Simulation summary

Task: estimate the LDA result for ZnAl₃(010) surface [C2/m] (t_film = 7.0 Å).
Answer: calculated band gap 0.0 eV

Task: estimate the PBE0@PBE result for the (11-20) surface of NaInSe2 [R-3m] (6.0 Å film).
Answer: calculated band gap 2.5 eV

Q: What does PBEsol give for RbNaZnS₂ [C2/c]?
A: The calculated band gap is 2.3 eV.

Q: What does HSE06 give for a (101)-oriented film of Nb₈Ru (~9 Å thick ({310} of the parent cubic lattice), outermost Nb replaced by Zr)?
A: The calculated band gap is 0.0 eV.

Task: estimate the HSE06 result for SrTe [P6₃/mmc].
Answer: calculated band gap 2.6 eV
As measured, SrTe (Fm-3m) has a smallest direct gap of 3.6 eV (optical spectroscopy).

Q: What does HSE06 give for ZrNiCuAl(112̄0) surface [P6̄m2] (t_film = 6.2 Å)?
A: The calculated band gap is 0.0 eV.

Task: estimate the HISS result for GaBiTe₂(101̄0) surface [R3̄m] (t_film = 5.1 Å).
Answer: calculated band gap 0.3 eV

Task: estimate the HSE06 result for a sheet of SnPtSe4 [C2/m] (2 layers).
Answer: calculated band gap 1.3 eV

Task: estimate the HISS result for the (11-20) surface of SrSn2Te3 [P-3m1] (4.5 Å film).
Answer: calculated band gap 2.5 eV

Q: What does HSE06 give for the (100) surface of Ga5P2Sb3 [Imm2] (8.3 Å film)?
A: The calculated band gap is 1.5 eV.
Experiment gives GaP0.40Sb0.60 (alloy, zinc blende, F-43m) a band gap of 1.04 eV (film, 300 K, spectroscopic ellipsometry).

Q: What does N12 give for Ti₂Ag₃ [I4/mmm]?
A: The calculated band gap is 0.0 eV.

Q: What does r2SCAN-L give for TiPd₃ [I4/mmm]?
A: The calculated band gap is 0.0 eV.

Q: What does HISS give for In₄GaP₄As(010) surface [Imm2] (t_film = 4.1 Å)?
A: The calculated band gap is 2.3 eV.

Task: estimate the vdW-DF-cx result for Cu3O [P-31m].
Answer: calculated band gap 0.0 eV

Task: estimate the MGGAC result for BeCN₂ [I4̄m2].
Answer: calculated band gap 4.7 eV

Q: What does HSE06 give for V₇Ru(100) surface [I4/mmm] (t_film = 10.5 Å)?
A: The calculated band gap is 0.0 eV.